Calculated properties

| compound | space group | system | measured | functional | remark | electron work function [eV] |
|---|---|---|---|---|---|---|
| Nb1 Se2 | #194 | isolated sheet, 5-layer | Nb1 Se2 (P63/mmc): work function = 5.9 eV | DFT (LDA) | - | 5.84 |
| ordered Hf0.5Zr0.5SeTe | #10 | isolated sheet, 2-layer | - | rev-vdW-DF2 | - | 5.14 |
| ordered PbS0.5Se0.5 | #166 | (11-20) surface plane, 6.5 Å slab | - | DFT (PBEsol) | - | 4.18 |
| C3 Pb1 Si3 Sn1 | #156 | isolated sheet, 2-layer | - | PW91 | doubtful | 4.11 |
| PtNiSi2 | P4mm | (110) surface, 4.6 Å film | - | DFT (PBE) | - | 4.97 |
| MoP | - | (10-10) film, about 14 Å thick | - | DFT (r2SCAN) | - | 4.85 |
| B1 Ga1 P2 | #160 | (11-20) surface plane, 5.2 Å slab | - | DFT (PBE) | - | 4.95 |
| hcp Ag | P63/mmc | (11-20) surface, 8.6 Å film | Ag (Fm-3m): work function = 4.52 eV | DFT (PBE) | - | 4.20 |